| formula | space group | case | functional | calculated direct band gap [eV] | experimental value |
|---|---|---|---|---|---|
| InGaBN3 | No. 44 | - | HSE06 | 2.277 | - |
| zinc-blende GaAs | F-43m | +1.2% uniaxial strain along [110] | PBEsol | 0.293 | unstrained GaAs (zincblende, F-43m): band gap 1.42 eV (300 K, spectroscopic ellipsometry) |
| 2H-LiNbS2 | - | - | PBEsol | 1.625 | - |
| InBN2 | No. 115 | +1% biaxial strain in the (110) plane, other dimensions held | GW (G0W0@PBE) | 1.425 | - |
| Zn2SSe | No. 115 | - | PBE+D3 | 1.631 | - |
| cristobalite-type BAsO4 | I-4 | +1% biaxial strain in the (001) plane | HSE06 | 7.131 | - |
| rocksalt NaF | No. 225 | at 4.5 GPa | B3LYP | 9.155 | NaF (NaCl structure, Fm-3m) at ambient pressure: band gap 11.6 eV |
| InGaAl2N4 | I-42m | - | HSE06@PBE | 3.119 | - |